DFT results

Ag3PO4 (#218), neutral H at an interstitial site (H_i), 32-atom cell
functional: GGA-PBEsol
remark: doubtful: the moment doesn't fit the electron count, so bands are partly filled on this k-mesh
calculated maximum gap around the Fermi energy: 0.931 eV
calculated E_LUMO − E_HOMO: 0.000 eV

SiO2 (C2)
functional: HSE03
calculated maximum gap around the Fermi energy: 7.079 eV
calculated E_LUMO − E_HOMO: 7.079 eV
experimental value: SiO2 (α-quartz, P3121): band gap = 8.9 eV

CoCO3 (#167), neutral O vacancy (V_O), 40-atom cell
functional: GGA-PBE
calculated maximum gap around the Fermi energy: 0.606 eV
calculated E_LUMO − E_HOMO: 0.366 eV

CLYC (Cs2LiYCl6), Rb dopant on a Cs site (Rb_Cs), 1 in 8
functional: HSEsol
calculated maximum gap around the Fermi energy: 6.293 eV
calculated E_LUMO − E_HOMO: 6.293 eV
experimental value: undoped Cs2LiYCl6 (Fm-3m): band gap = 7.5 eV (estimate from optical spectroscopy)